Simulation summary

| Crystal | Space group | System | experiment | Functional | Remark | Result |
|---|---|---|---|---|---|---|
| rhombohedral CsAsF6 | R-3 | on the lattice of CsSbF6 | - | LDA | - | lowest zone-center optical phonon frequency (negative if imaginary) 60.54 cm⁻¹; average electronic part of the relative permittivity 2.165; static refractive index n(0) averaged over directions 1.472; optical birefringence (extraordinary minus ordinary) 0.011 |
| tetragonal Pt-Hg compound PtHg2 | P4/mmm | +1.5% uniaxial strain along [110] | - | r2SCAN | - | lowest zone-center optical phonon frequency (negative if imaginary) 50.17 cm⁻¹ |
| hexagonal LaB2 (lanthanum boride) | P6/mmm | +3% biaxial strain in the (11-20) plane | - | r2SCAN | - | lowest zone-center optical phonon frequency (negative if imaginary) 251.1 cm⁻¹ |
| rhombohedral V2MnCoP2 (vanadium manganese cobalt phosphide) | R3m | - | - | PBE | - | lowest zone-center optical phonon frequency (negative if imaginary) 172.4 cm⁻¹ |
| trigonal TiMoN2 (titanium molybdenum nitride) | P3m1 | - | - | PET-OMat-S (machine-learned potential) | - | lowest zone-center optical phonon frequency (negative if imaginary) 87.49 cm⁻¹ |
| anatase TiO2 | I41/amd | +2% uniaxial strain along [110] | - | PBE | - | lowest zone-center optical phonon frequency (negative if imaginary) 94.74 cm⁻¹ |
| SnSi2GeO8 | C2 | +3.6% uniaxial strain along [010] | - | r2SCAN | - | lowest zone-center optical phonon frequency (negative if imaginary) 65.52 cm⁻¹ |
| hexagonal KI (potassium iodide) | P63/mmc | at 1 GPa | KI (Fm-3m) at ambient pressure: electronic permittivity 2.62 | PBE | - | lowest zone-center optical phonon frequency (negative if imaginary) 52.10 cm⁻¹; average electronic part of the relative permittivity 2.916 |
| hexagonal ZrN (zirconium nitride) | P63/mmc | - | - | rev-vdW-DF2 | - | lowest zone-center optical phonon frequency (negative if imaginary) 178.2 cm⁻¹ |
| tetragonal Ca2ZnN2 (calcium zinc nitride) | I4/mmm | - | - | PBEsol | - | lowest zone-center optical phonon frequency (negative if imaginary) 163.0 cm⁻¹ |
| Cs2CuCoF6 | Fm-3m | - | - | PET-OMat-S (machine-learned potential) | - | lowest zone-center optical phonon frequency (negative if imaginary) -193.1 cm⁻¹ |
| monoclinic Pd2GeBi | Cm | - | - | PET-MAD-S 1.6 (machine-learned potential) | - | lowest zone-center optical phonon frequency (negative if imaginary) -45.57 cm⁻¹ |
| ZrO2 | P42/nmc | +2.4% biaxial strain in the (001) plane | - | rigid-ion Morse (force field) | doubtful | lowest zone-center optical phonon frequency (negative if imaginary) 378.5 cm⁻¹ |
| BC8 Si | - | +2% biaxial strain in the (001) plane | - | PBE | - | lowest zone-center optical phonon frequency (negative if imaginary) 155.1 cm⁻¹ |
| orthorhombic Sb2Te3 | Pnma | - | - | SevenNet-l3i5+D3(BJ) (machine-learned potential) | - | lowest zone-center optical phonon frequency (negative if imaginary) 15.52 cm⁻¹ |
| HgZnTe2 | R3m | +2.4% biaxial strain in the (0001) plane | - | PBE | - | lowest zone-center optical phonon frequency (negative if imaginary) 44.27 cm⁻¹ |